Computed values

Crystal, Space group, experiment, Theory, Calculated band gap [eV]
Al6 C3 N2, No. 166, -, HSE06, 2.5
Sr8Pt8PoTe7O48, P312, -, r2SCANh, 2.7
B2 Ge1 O6 Pb1, No. 148, -, HSE06, 5.4
In1 Li1 O4 Sn1, No. 74, -, HSE06, 3.9
O6 Sr1 Te1 Ti1, No. 149, -, HSE06, 4.3
Ag2CdGeS4, Pna21, band gap 2.32 eV (UV/vis/NIR diffuse reflectance), r2SCAN, 1.3
Ba4 Na1 O12 Sb3, No. 229, -, HSE06, 3.6
CaZn2P2, P-3m1, -, HSE06, 1.6
fergusonite YNbO4, No. 15, "band gap 4.55 eV (monoclinic fergusonite, powder, UV-vis diffuse reflectance)", HSE06, 5.3
SnSb2Te3, P-3m1, -, r2SCAN, 0.0
In15TcSe16S8, P1, -, r2SCAN+rVV10, 1.0
Mg8CdIr7F48, R-3, -, HSE06, 0.0